Computed values

PBEsol predicts that LaAu5 in F-43m (remark: without LO-TO splitting) has a top zone-centre optical mode of 216 cm-1.

OFR2 gives TiAuAl in F-43m a ΔE$_{f}$ of -0.50 eV/atom.

PBEsol predicts that orthorhombic HfZn$_{2}$O$_{4}$ in Imma (remark: without LO-TO splitting) has a top zone-centre optical mode of 671 cm-1.

MVS predicts that vacancy-ordered double perovskite PbCs$_{2}$Cl$_{6}$ in Fm$\bar{3}$m has a calculated bandgap of 2.63 eV.

rev-vdW-DF2 predicts that rhombohedral ordered VSe$_{0.25}$S$_{1.75}$ in R3m (remark: doubtful: it includes the strain energy of another functional's geometry) has a ΔE$_{f}$ of -0.98 eV/atom.

LDA gives trigonal ordered PdTe$_{0.75}$Se$_{1.25}$ in P3m1 an electronic density of states near the Fermi level (within about 0.4 eV) of 0.420 states/eV per atom.

r2SCAN gives Mg2TiSnO6 in R3 a volume per atom of 10.8 A^3/atom.

Experimentally, MnP (Pnma) has a volume of 12.34 Å³/atom (diffraction). TM gives MnP in Cmcm (remark: doubtful: the cell isn't fully relaxed) a volume per atom of 11.1 A^3/atom.

PBEsol gives tetragonal ordered BeS$_{0.5}$Se$_{0.5}$ in I$\bar{4}$2d a volume per atom of 15.5 A^3/atom.

HSE06 predicts that monoclinic Cs$_{5}$HBr$_{2}$F$_{2}$ in C2/m (remark: doubtful: it includes the strain energy of another functional's geometry) has a ΔE$_{f}$ of -1.86 eV/atom.

PET-OMat-S (machine-learned potential) predicts that monoclinic Al$_{2}$ZnSeS$_{3}$ in Cm has a formation energy referenced to the P$\bar{4}$2m phases of ZnAl$_{2}$Se$_{4}$ and ZnAl$_{2}$S$_{4}$ of 4.700 meV/atom.

r2SCAN gives cubic ErMg$_{3}$ in Fm$\bar{3}$m a lowest q = 0 optical phonon frequency ν$_{opt}$ (minus sign if imaginary) of 163.0 cm-1.

PET-OMat-S (machine-learned potential) gives orthorhombic Ga$_{2}$CuCaSi in Imm2 an arithmetic mean of the Voigt and Reuss shear moduli of 34.11 GPa, a Hill-averaged Young's modulus of 87.86 GPa, a Voigt-Reuss-Hill Poisson ratio ν$_{VRH}$ of 0.288, a longitudinal sound velocity v$_{l}$ (polycrystalline) of 4.792 km/s, a polycrystalline transverse sound velocity of 2.615 km/s and an elastic-constant Debye temperature T$_{D}$ of 331.0 K.

WC gives WRu2Ge in P4/mmm a ΔE$_{f}$ of -0.09 eV/atom.

Stillinger-Weber (force field) gives orthorhombic Cd$_{3}$SeS$_{2}$ in Cmc2$_{1}$ a formation energy referenced to the P63mc phases of CdS and CdSe of 2.504 meV/atom.

MACE-MPA-0 (machine-learned potential) predicts that KRb3Pd2H4 in Amm2 (-1.6% uniaxial strain along [010]) has a volume per atom of 23.1 A^3/atom.

PBEsol predicts that orthorhombic CuCd$_{5}$ in Pmmm (remark: without LO-TO splitting) has a top zone-centre optical mode of 150 cm-1.

r²SCAN+D3(BJ)-ATM predicts that rhombohedral BiRbKCsF$_{6}$ in R3 has a ΔE$_{f}$ of -2.87 eV/atom.

TPSS gives monoclinic WTi$_{2}$C$_{2}$ in Cm a calculated bandgap of 0.00 eV.

PBEsol gives BaCu4P2 in Cmmm a volume per atom of 16.7 A^3/atom.

r2SCAN gives monoclinic PbCdSr$_{2}$Te$_{4}$ in P2/m a theoretical density of 6.002 g/cm³, an average distance from each atom to its closest neighbor of 3.206 angstrom, a lattice parameter a of 7.991 angstrom, a lattice parameter b of 4.610 angstrom, a cell parameter along the c axis of 8.017 angstrom and a β (conventional cell) of 109.7 deg.

HSE06 predicts that tetragonal Ir$_{2}$HfB$_{2}$ in I4/mmm has a calculated bandgap of 0.00 eV.

PBEsol predicts that hexagonal Cu$_{2}$Nb in P6/mmm has an electronic density of states near the Fermi level (within about 0.2 eV) of 0.319 states/eV per atom, a mean Fermi velocity ⟨v$_{F}$⟩ of 5.114 10⁵ m/s, an arithmetic mean of the Voigt and Reuss shear moduli of 90.33 GPa, a Hill-averaged Young's modulus of 233.1 GPa, a C$_{11}$ of 332.5 GPa and a C$_{12}$ of 119.9 GPa.

mBEEF predicts that MgCN2 in R-3m (-0.5% biaxial strain in the (11-20) plane) has an E(ε) − E(0) of 0.691 meV/atom and an average in-plane stress (σ$_{xx}$ + σ$_{yy}$)/2 (tensile > 0) of -1.559 GPa.

LAK gives AgIn2 in P4/mmm (remark: doubtful) a mean Fermi velocity ⟨v$_{F}$⟩ of 10.47 10⁵ m/s.

HISS predicts that Ti2Ag in I4/mmm has a volume per atom of 17.0 A^3/atom.

r2SCAN predicts that tetragonal Ru$_{3}$Nb in I4/mmm has an electronic density of states near the Fermi level (within about 0.2 eV) of 0.995 states/eV per atom, a mean Fermi velocity ⟨v$_{F}$⟩ of 4.870 10⁵ m/s, a direction-averaged ω$_{p}$ of 7.250 eV, an unscreened plasma energy in the basal plane of 7.173 eV, an intraband plasma energy for polarisation parallel to the c axis of 7.404 eV and a (ρλ)_avg over directions of 5.594 10⁻¹⁶ Ω m².

SevenNet-l3i5 (machine-learned potential) gives tetragonal InScEr$_{2}$O in P4/mmm a ΔE$_{f}$ of -1.55 eV/atom.

r²SCAN+D3(BJ)-ATM+SOC gives tetragonal In$_{3}$MgBa in I$\bar{4}$m2 (biaxial ε$_{∥}$ = -0.5%, (001) plane) a volume per atom of 28.8 A^3/atom.

Measurements on unstrained Co3ScB2 (P6/mmm) find a volume of 10.23 Å³/atom (diffraction). r²SCAN+rVV10 predicts that hexagonal Co$_{3}$ScB$_{2}$ in P6/mmm (uniaxial strain ε = +2% along [11$\bar{2}$0]) has a volume per atom of 10.0 A^3/atom.

LDA gives cubic AgNi$_{7}$ in Fm$\bar{3}$m a spin polarization P close to the Fermi level of -75.00 % and a maximum local spin moment of 0.604 μB.

PBEsol predicts that trigonal GeSi$_{10}$C in P3m1 (-3% biaxial strain parallel to (0001), zero out-of-plane strain) (remark: without LO-TO splitting) has a top zone-centre optical mode of 732 cm-1.